Simulation summary

r²SCAN+rVV10 predicts that AlGa2Te3 (C2/m, #12) has a formation energy of -0.43 eV atom⁻¹. DFT-r2SCAN predicts that Zn4Mg3Sc (P4/mmm, #123) has a volume of 17.5 Å³ per atom. B3LYP predicts that TiSi15S32 (I-4, #82) has a formation energy of -0.73 eV atom⁻¹. DFT-r2SCAN gives the (100) surface of Sc2Pt3Si2 (Pbam) a work function of 4.04 eV. RPBE gives the (0001) surface of Pt2InTe3 (P-3m1) (remark: on (0001), next to In, Pt and Te) a final-state energy EFS for O2 dissociation (adjacent fragments, RPBE) of -0.89 eV. r²SCAN+rVV10 gives GdICl2 (C2/m, #12) a shear modulus of 5 GPa and a modulus of elasticity of 14 GPa. DFT-r2SCAN gives AgMg2InTe4 (I-42m) a formation energy of -0.71 eV atom⁻¹. DFT-r2SCAN gives the (110) face of β-VAg3O4 a r²SCAN adsorption energy E_ads of molecularly adsorbed H2 of -0.15 eV. DFT-r2SCAN predicts that the (100) face of heideite (Ti2FeS4) (remark: on (100), next to Fe and S) has a ΔE‡_diss from H2(g) (r²SCAN) of 1.013 eV, an energy barrier for H2 dissociation from the molecularly adsorbed state (r²SCAN) of 1.46 eV, a r2SCAN saddle-point energy for H2 dissociation of 1.01 eV and an adsorption energy ΔE_ads of H2 dissociated into neighboring fragments, calculated with r2SCAN of 0.73 eV. HSE06 with spin-orbit coupling where it matters predicts that Ti3SnO8 (Immm) has an average electron effective mass of 0.94 m₀. r²SCAN+rVV10 gives PtBa3O4 (P4/mbm, #127) a volume of 18.7 Å³ per atom. r²SCAN+rVV10 predicts that Li3BN2 (P42/mnm) has a hole effective mass in the lightest direction of 1.00 m₀, an energy separation between the VBM and the opposite-spin valence band edge of 0.00 eV and a vertical energy spacing from the valence band edge to the next band below of 0.00 eV. DFT-HSE06 gives Nb4BaO11 (P6_322, #182) a calculated min. direct gap of 4.31 eV. r²SCAN with the RPA's correction predicts that a neutral oxygen vacancy in monoclinic HfO2 has a RPA-corrected oxygen vacancy formation energy of 6.92 eV. DFT-r2SCAN predicts that scheelite VSmO4 has a shear modulus of 61 GPa and a modulus of elasticity of 162 GPa. G0W0 from r²SCAN (with r²SCAN's spin-orbit coupling added) predicts that Hf7Ba2O16 (R-3, #148) has a calculated smallest direct gap from G0W0 with spin-orbit coupling of 6.37 eV and a calculated difference between the direct and fundamental band gaps (G0W0+SOC) of 0.26 eV. DFT-HSE06 predicts that V2Ca2O7 (P-1, #2) has a formation energy of -2.86 eV atom⁻¹. When it is measured, the formation enthalpy is -3083 kJ/mol (298 K, Kubaschewski's thermochemical tables). DFT-r2SCAN gives monoclinic NbTe2 (C2/m, #12) a volume of 27.7 Å³ per atom. Experimentally, it has a volume of 26.20 Å³/atom (diffraction). DFT-r2SCAN gives a neutral yttrium vacancy in Sn6Ru4Y (I-42m, #121) a net moment change per monovacancy (ΔM_vac) of 0.00 μ_B. r²SCAN+U gives a neutral manganese vacancy in Mn3ClF5 (Cmmm, #65) (Mn-rich) a defect formation energy of 5.28 eV. r²SCAN+rVV10 gives Hg3Se2S (Imm2) a shear modulus of 13 GPa and a modulus of elasticity of 35 GPa. DFT-r2SCAN gives Zn4Pt2Ca (I4/mmm, #139) a ρ of 10.20 g/cm³, an energy relative to competing phases of 108 meV/atom, a cohesive energy per atom of 3.30 eV atom⁻¹ and a Fermi-level density of states of 0.38 per eV per atom. r²SCAN+rVV10 gives Hg2SnSiAs4 (I-4) a magnetic moment of 0.00 μB/atom. DFT-PBEsol predicts that Zn8Ga15WO32 (R-3m) has a formation energy of -1.80 eV atom⁻¹. DFT-PBEsol predicts that the (11-21) surface of Ta2V3Si (P63/mmc) has a surface energy γ of 2.85 J m⁻². DFT-r2SCAN gives Al2Zn3La3 (Cmcm, #63) a magnetic moment of 0.00 μB/atom. the study of adsorption in HSE06+D4 (starting from r²SCAN's structures) predicts that the (102) surface of BiZn2VO6 (P-1) has a HSE06-D4 adsorption energy of CO of -0.40 eV. DFT-r2SCAN gives ThGe (Pnma, #62) a ρ of 9.77 g/cm³, an energy relative to competing phases of 105 meV/atom, a cohesive energy per atom of 5.71 eV atom⁻¹ and a Fermi-level density of states of 0.38 per eV per atom. Measurements on ThGe (Fm-3m) find a density of 9.17 g/cm³ (theoretical). DFT-r2SCAN predicts that ordered Zr0.25Ti0.75N (R-3m, #166) has a shear modulus of 182 GPa and a modulus of elasticity of 450 GPa. DFT-HSE06 gives C40 MoSi2 a calculated min. direct gap of 1.11 eV, a calculated SOC-corrected band gap of 0.53 eV, a ρ of 6.39 g/cm³ and an energy relative to competing phases of 32 meV/atom. In the lab, it shows a density of 6.29 g/cm³ (C40, hexagonal, X-ray). HSEsol predicts that CaSiP2 (P4_12_12, #92) has a magnetic moment of 0.00 μB/atom. DFT-r2SCAN predicts that the (100) face of double perovskite ReInSr2O6 has a surface energy γ of 0.64 J m⁻².